First-principles data

ScGaAlBP4 (space group Pm, no. 6), periodic 1/1 multilayer / r2SCAN / mean electron mass 0.44 electron masses
Y2Te2Se, 2D sheet, parallel-stacked bilayer, Te on top of Te / PET-OMAD-S+D3(BJ) (machine-learned potential) / binding energy of the two layers 0.435 J/m²
KLaHfSnO6 (space group P4mm, no. 99), periodic 1/1 multilayer / MACE-MPA-0+D3(BJ) (machine-learned potential) / energy of formation -3.0 eV per atom
TaSe2, 2D sheet, 180°-twisted bilayer, Se-on-Se stacking / PBE+D3(BJ) / lattice constant a 3.432 Å / mean distance to the nearest neighbour 2.598 Å / height between the outermost atoms 10.20 Å / spacing of the two layers' centres 6.834 Å
Bi2Te3, sheet, two layers, turned 180°, Te over Te / r2SCAN+D3(BJ) / ionization potential 5.3 eV
SnS2, sheet, two layers, parallel, S over Sn / r2SCAN+D3(BJ) / theoretical band gap 1.8 eV
InGaSeTe, sheet / r2SCAN+D3(BJ) / theoretical smallest direct gap 2.233 eV
TiRu2Al (space group P4/mmm, no. 123) / r2SCAN (remark: doubtful: it includes the strain energy of another functional's geometry) / energy of formation -0.8 eV per atom
BiSbTe3, 2D sheet, bilayer, one layer rotated by 180°, Te over deeper-lying Te / PBE+D3(BJ) (remark: doubtful) / electron affinity 4.3 eV
ScSbSe2Te, 2D sheet, two monolayers in the same orientation, tellurium above selenium / LDA (remark: doubtful) / ionization potential 4.2 eV
In2NaLiO2 (space group P4/mmm, no. 123), periodic 1/1 multilayer / MACE-MPA-0 (machine-learned potential) / volume 15 Å³ per atom
NbVW2Ge4Si4 (space group Pmmm, no. 47), periodic 1/1 multilayer / PET-OMat-S (machine-learned potential) / volume 15 Å³ per atom
ZrBr2Cl2 (space group P2), 2 + 2 superlattice / HSE06@PBE / theoretical band gap 4.3 eV
SiGeO4 (space group Cmmm, no. 65), periodic 1/1 multilayer / GLLB-SC / theoretical band gap 4.9 eV
Cs2Pb2Br3Cl3 (space group R-3m, no. 166), periodic 1/1 multilayer / PBE / hole mass (harmonic mean over directions) 0.143 m_e
Sc2SeTe2, 2D sheet, two monolayers in the same orientation, tellurium above selenium / PET-MAD-S 1.6+D3(BJ) (machine-learned potential) / binding energy of the two layers 0.220 J/m²
Al2TeSe, 2D sheet, double layer, 180° relative rotation, Se facing a hollow of the other layer / PBEsol+D3(BJ) (remark: doubtful) / ionization potential 5.2 eV
ZrPtGe (space group F-43m) / PBEsol / lattice constant a 6.133 Å / density 10.33 g/cm³ / mean distance to the nearest neighbour 2.656 Å / mean distance from Pt to its 8 nearest neighbours 2.656 Å
HfSn3Se4S4 (space group Pm), 4 + 4 superlattice / PBE+D3(BJ) / mean distance from S to its 3 nearest neighbours 2.591 Å / mean distance from Se to its 3 nearest neighbours 2.707 Å
TaInSeS (space group Pmm2, no. 25), periodic 3/3 multilayer / AM05 / volume 22 Å³ per atom
CoNiSi2 (space group Pmm2) / LDA / theoretical band gap 0.0 eV
NaAgCl2 (space group P4/nmm, no. 129), periodic 2/2 multilayer / PBEsol / energy of formation -1.1 eV per atom
InGaS2, 2D sheet, bilayer, parallel stacking, S above a hollow site / PBE+D3(BJ) / theoretical smallest direct gap 1.520 eV
HfZrS2Te2 (space group Pm, no. 6) / PBEsol (remark: doubtful: it includes the strain energy of another functional's geometry) / energy of formation -1.3 eV per atom
Pd / PBE / lattice constant a 3.939 Å / density 11.56 g/cm³ / mean distance to the nearest neighbour 2.786 Å / mean distance from Pd to its 12 nearest neighbours 2.786 Å [experimental value: a = 3.891 Å, density 12.02 g/cm³ (at STP)]
Ti4AlGaC2 (space group P-6m2, no. 187), periodic 1/1 multilayer / RPBE / density of states within about 0.4 eV of the Fermi level 0.380 states/eV per atom
MoSTe, 2D sheet, two monolayers in the same orientation, tellurium above sulfur / PBE+D3(BJ) (remark: doubtful) / work function 5.9 eV
Pb2Sn2TeSSe2 (space group P4/mmm, no. 123), periodic 3/3 multilayer / r2SCAN / energy of formation -0.5 eV per atom
Ga2PAs (space group Cm, no. 8) / PBEsol / mean distance from As to its 4 nearest neighbours 2.431 Å
ScGaN2 (space group C2/m, no. 12) / SevenNet-0 (machine-learned potential) / volume 11 Å³ per atom
Li2FeO2 (space group P-3m1, no. 164) / PBEsol / volume 9 Å³ per atom
Cd3HgSeSTe2 (space group P3m1, no. 156), periodic 1/1 multilayer / LDA / highest zone-centre vibration of the computed cell 273.3 cm⁻¹